First-principles data

Experimentally, GeO2 (amorphous) has an optical gap of 5.6 eV (absorption edge, fused glass). Experimentally, GeO2 (rutile, P42/mnm) has a band gap of 4.68 eV (10 K, optical absorption). GeO₂ [Ima2] was studied in HSE, where its calculated minimum direct band gap equals 5.83 eV and its calculated band gap in the presence of spin-orbit coupling equals 5.65 eV.